[r2SCAN meta-GGA] matlockite-type BaFI (P4/nmm), -2.25% uniaxial strain along [110], other dimensions held: electron effective mass = 0.47 m_e
[CHGNet 0.3.0 (machine-learned potential)] 2H delafossite CuAlO2, -4.5% [0001] uniaxial strain (remark: without LO-TO splitting): maximum zone-center phonon frequency (no LO-TO splitting) = 814 cm^-1 [measured: unstrained CuAlO2 (delafossite, R-3m): highest zone-centre phonon 767 cm⁻¹ (powder, Raman spectroscopy)]
[r2SCAN meta-GGA] MgEu (Pm-3m), -1% [001] uniaxial strain: net magnetization = 3.62 Bohr magnetons per atom
[HSE06@PBE] alpha-ZnCl2: theoretical minimum direct band gap = 5.567 eV
[r2SCAN meta-GGA] perovskite RbMnF3 (remark: not the ground state): G_VRH = 34.62 GPa, Young's modulus (Voigt–Reuss–Hill average) = 89.81 GPa, c11 = 129.3 GPa, c12 = 45.96 GPa, c44 = 30.57 GPa, largest local magnetic moment (spin contribution) = 4.626 Bohr magnetons [measured: shear modulus 34.1 GPa (perovskite (cubic), 295 K, Hill average from single-crystal constants, ultrasonic pulse), C11 117 GPa (single crystal, 298 K, adiabatic), C12 42.1 GPa (single crystal, 298 K, adiabatic), C44 32 GPa (298 K, Brillouin light scattering)]
[DFT (PBEsol)] RbMgHBr2 (Pmmm): theoretical E_gap = 3.90 eV
[DFT (PBE)] MgMn2Se3 (Cmcm), (001) in-plane biaxial strain of +3%: cell volume per atom = 20.7 Å³/atom
[DFT (PBEsol)] MnFePdNi5 (P4/mmm), (100) in-plane biaxial strain of -0.8%: cell volume per atom = 11.3 Å³/atom
[r2SCAN+D3(BJ)-ATM] LuNbO4 (P-4m2): harmonic mean of the directional hole effective masses = 1.522 m_e
[RPBE] BaCd2S3 (Cmmm), external pressure of 1 GPa: cell volume per atom = 29.3 Å³/atom
[DFT-LDA] Ta2NbSi6 (C222), (001) in-plane biaxial strain of -1.5% (remark: doubtful: it includes the strain energy of another functional's geometry): E_strained − E_unstrained = -7.337 meV per atom
[DFT (PBEsol)] PtCoO2 (R-3m), external pressure of 4.5 GPa: cell volume per atom = 9.9 Å³/atom